Computed values

According to r2SCAN meta-GGA, Ba4Ir3O10 (Cmce) has a mass per unit volume of 8.41 g/cm^3, an energy relative to competing phases of -7 meV per atom, a cohesive energy E$_c$ of 5.38 eV atom⁻¹ and an electronic density of states at the Fermi level N(E$_F$) of 0.07 per eV per atom.
At the r2SCAN meta-GGA level, MnRb$_2$Se$_3$ (Cmcm, orthorhombic) (remark: the magnetic order is undecided) shows a net magnetic moment μ of 0.5 μB/atom.
According to r2SCAN meta-GGA, a (110)-oriented surface of CrCuSe$_4$Zr (P4$_1$22, tetragonal) has a surface energy of 0.5 J m⁻².
According to r2SCAN meta-GGA, C$_3$V$_2$Zr$_2$ (C2/m, monoclinic) has a net magnetic moment μ of 0.0 μB/atom.
At the r2SCAN meta-GGA level, AlO$_4$Ta (C2/m, monoclinic) shows a bulk elastic modulus of 202 GPa.
According to r2SCAN meta-GGA, a (110)-oriented surface of beta-NaFeO2-type MgN$_2$Si (remark: may be polar) has a surface energy of 2.4 J m⁻².
According to r2SCAN meta-GGA, Fe4Al3 (I4/mmm) has a magnetisation μ_0M computed with the r²SCAN functional of 0.00 T.
At the r2SCAN+rVV10 level, C$_4$F$_6$O$_4$Ru (P$\bar{1}$, triclinic) (remark: the magnetic order is undecided) shows a largest local moment of 0.75 μ_B, a spontaneous magnetization of 0.06 T and an energy gain of the FM state over the most stable alternative spin configuration of 0.0 meV per magnetic atom.
At the r2SCAN meta-GGA level, LiPtZn3 (Cmcm) shows a mass per unit volume of 9.62 g/cm^3, an energy relative to competing phases of 18 meV per atom, a cohesive energy E$_c$ of 2.80 eV atom⁻¹ and an electronic density of states at the Fermi level N(E$_F$) of 0.27 per eV per atom.
According to HSE06 hybrid DFT, Pb7GeTe8 (Fm-3m) has a calculated bandgap of 0.9 eV.
According to r2SCAN meta-GGA, a (011)-oriented surface of Al$_3$Mn (Cmcm, orthorhombic) has a surface energy of 1.1 J m⁻².
According to DFT (PBEsol), Ga$_8$Ni$_3$Y$_3$ (Immm, orthorhombic) has a mass per unit volume of 7.16 g/cm^3 and an electronic density of states at the Fermi level N(E$_F$) of 0.44 per eV per atom.
At the HSE06 hybrid DFT level, Gd(C6H4O3N)(SO4)·2H2O (P-1) shows a calculated direct band gap of 4.02 eV.
According to rev-vdW-DF2, Bi3InS6 (R3m) has a net magnetic moment μ of 0.0 μB/atom.
At the r2SCAN meta-GGA level, W3Mn20C6 (R-3m) shows a mass per unit volume of 9.15 g/cm^3, an energy relative to competing phases of 167 meV per atom, a cohesive energy E$_c$ of 4.54 eV atom⁻¹ and an electronic density of states at the Fermi level N(E$_F$) of 0.61 per eV per atom.
According to HSE06 hybrid DFT, Cr8O21 (P-1) has an average volume per atom of 15 Å^3/atom.
According to r2SCAN+rVV10, the (010) surface of Pb4Ti2Sb2O13 (Imm2) has a surface energy of 1.1 J m⁻².
According to r2SCAN meta-GGA, a (111)-oriented surface of FeGa$_3$Tc$_2$ (P4/mmm, tetragonal) has a surface energy of 1.3 J m⁻².
At the r2SCAN meta-GGA level, Co$_3$Mn$_5$ (Im$\bar{3}$m, cubic) shows a G-modulus of 102 GPa and a Young's modulus of 249 GPa.
According to r2SCAN meta-GGA, a (111)-oriented surface of zinc-blende MnTe (remark: may be polar) has a surface energy of 0.5 J m⁻².
According to r2SCAN meta-GGA, SSeSi (P2$_1$/c, monoclinic) has a calculated bandgap of 3.2 eV.
At the r2SCAN meta-GGA level, BMn$_6$Si$_2$ (P$\bar{6}$2m, hexagonal) shows an enthalpy of formation of -0.3 eV atom⁻¹.
Measurements on AgIn0.5Ga0.5Te2 (alloy, I-42d) find a band gap of 1.14 eV (film, optical absorption). At the HSE06 hybrid DFT level, ordered AgIn$_{0.5}$Ga$_{0.5}$Te$_2$ (I$\bar{4}$, tetragonal) shows a calculated bandgap of 1.1 eV.
According to r2SCAN+DMFT at 600 K with a fixed double counting, B20 CoGe (P213) has a magnetic-ion character at the poorer band edge in DMFT, set to 0 if gapless or if a wide band determines the gap of 0.00 %.
According to HSE06 hybrid DFT, O$_3$Sn$_2$ (R$\bar{3}$, rhombohedral) has a calculated direct band gap of 3.54 eV, a mass per unit volume of 5.03 g/cm^3 and an energy relative to competing phases of 47 meV per atom.
According to r2SCAN meta-GGA, Cu$_2$Li$_2$Se$_4$Zr (C2/m, monoclinic) has a G-modulus of 20 GPa and a Young's modulus of 52 GPa.
At the r2SCAN meta-GGA level, MgPd$_8$Sn$_2$ (Immm, orthorhombic) shows an enthalpy of formation of -0.5 eV atom⁻¹.
At the r2SCAN+rVV10 level, GeHgTe$_4$Tl$_2$ (I$\bar{4}$2m, tetragonal) shows a net magnetic moment μ of 0.0 μB/atom.
In experiments on Mo2N (phase not stated), the work function is 5.33 eV. According to r2SCAN meta-GGA, a (101)-oriented surface of Mo$_2$N (I4$_1$/amd, tetragonal) has a WF of 3.9 eV.
At the r2SCAN meta-GGA level, Ru$_3$ZnZr$_8$ (P4/mmm, tetragonal) shows an enthalpy of formation of -0.4 eV atom⁻¹.
At the r2SCAN+U level, TmCrF6 (Fm-3m) shows a mass per unit volume of 4.25 g/cm^3 and an energy relative to competing phases of 39 meV per atom.
At the r2SCAN meta-GGA level, BaGaGe (P6$_3$/mmc, hexagonal) shows an enthalpy of formation of -0.6 eV atom⁻¹.